Calculated properties

formula	symmetry	case	experimental value	method	remark	result
CaNb4O10	P1	-	-	HSE06	-	computed smallest valence-to-conduction band separation at the same k-point 1.00 eV
Na6Hf2O7	P-1	-	-	a fit to the RPA's screening (on r2SCAN's bands)	-	range-separation parameter 1.32 Å⁻¹
L12 FePd3	-	-	-	r2SCAN+DMFT at 600 K with a fixed double counting, paramagnetic, with an assumed rate for phonons	-	DMFT resistivity at 600 K 89 uOhm cm
RbGe3As3	Pnma	-	-	r²SCAN	-	shear modulus 12 GPa; elastic modulus (E) 28 GPa
ErTl	Pm-3m	-	volume = 25.41 Å³/atom (diffraction)	r²SCAN	-	cell volume per atom 26 Å³ per atom
Gd3ScO6	Cmc21	-	-	r²SCAN	-	shear modulus 61 GPa; elastic modulus (E) 160 GPa
Mg3ZnSe4	P-43m	(110) surface	-	r2SCAN+rVV10	-	specific surface energy 0.6 J/m²
fergusonite holmium orthotantalate	C2/c	-	-	HSE06	4f levels left out	computed VBM–CBM gap 5.8 eV
Ba2(CN2)Cl2	C2/m	(201) surface	-	r²SCAN	-	specific surface energy 0.3 J/m²
Ba2TiOF6	Cc	gap: own, wavelength: 589, thickness: 500	-	an independent-particle absorption spectrum (r2SCAN, shifted to HSE06's gap)	-	computed optical absorption edge minus bandgap 0.09 eV; RI at 589 nm 1.65; Δn at 589 nm 0.147
V3Sb	Pm-3m	-	-	r²SCAN	-	shear modulus 73 GPa; elastic modulus (E) 193 GPa
rubidium tetraperoxoniobate	I-42m	-	-	r²SCAN	-	cell volume per atom 17 Å³ per atom
BaCdAsF	P4/nmm	-	-	HSE06	-	κ_lat (a axis, 300 K, HSE06 BTE) 3.25 W m⁻¹ K⁻¹; lattice thermal conductivity along the b axis at 300 K from the Boltzmann transport equation with HSE06 3.25 W m⁻¹ K⁻¹; HSE06 κph(300 K) along the crystallographic c axis from the Peierls–Boltzmann equation 1.99 W m⁻¹ K⁻¹; Λ50 at 300 K (phonon BTE, HSE06) 30.3 nm; directionally averaged lattice thermal conductivity κL of the isotopically pure crystal at 300 K from the HSE06 phonon BTE 2.84 W m⁻¹ K⁻¹; fraction of the scattering of heat-carrying phonons arising from four-phonon (4ph) processes in an HSE06 Boltzmann transport calculation at 300 K 7.5 %
Li3BiS3	R-3	(0001) surface plane	-	r²SCAN	-	IP 4.8 eV
BiSb3Se6	P21/m	-	-	r2SCAN+rVV10	-	computed VBM–CBM gap 0.6 eV
beta-niobium subnitride	-	-	-	phonons alone in r2SCAN, at 300 K	-	conduction-electron mean free path at 300 K calculated with r2SCAN plus any correction for spin-orbit interaction 5.1 nm; ρph(300 K) from r2SCAN with any SOC correction 32.83 uOhm cm